First-principles data

FFeO (P4_2/m)
functional: r2SCAN+U
calculated density: 4.60 g/cm3
energy above the convex hull of competing phases: 2 meV atom⁻¹
measured: FFeO (rutile, P42/mnm): density 4.55 g/cm³ (single crystal, X-ray density, X-ray cell)

Br2Sr (Pbcn)
functional: r2SCAN meta-GGA
average volume per atom: 38.0 Å³ per atom
measured: Br2Sr (P4/n): volume 32.08 Å³/atom (diffraction)

Li7P5 (P-43m)
functional: LAK
calculated density: 1.75 g/cm3
energy above the convex hull of competing phases: 67 meV atom⁻¹

Pd3Sb (Fm-3m), compare: mixture
functional: RPBE against the same mixture
RPBE formation energy with respect to the mixture of competing phases: 59 meV atom⁻¹

CsLiO (C2/m)
functional: a learned potential, on a structure that the potential relaxed and DFT didn't
MLIP-relaxed volume (no DFT relaxation): 18.50 Å³ per atom
formation energy from a machine-learning potential on its own relaxed structure without DFT relaxation: -1.572 eV per atom
MLIP energy above competing phases (MLIP-relaxed structure, no DFT relaxation): 52 meV atom⁻¹

ScFe4B8 (Immm)
functional: r2SCAN meta-GGA
average volume per atom: 8.4 Å³ per atom

InRh2Ti2 (P4/mbm)
functional: r2SCAN meta-GGA
calculated density: 8.50 g/cm3
energy above the convex hull of competing phases: 25 meV atom⁻¹
energy of cohesion: 5.22 eV per atom
DOS at the Fermi level: 0.77 per eV per atom

Be8LiRh (P-6m2)
functional: DFT (PBE)
calculated density: 3.32 g/cm3
energy above the convex hull of competing phases: 131 meV atom⁻¹
energy of cohesion: 3.83 eV per atom
DOS at the Fermi level: 0.21 per eV per atom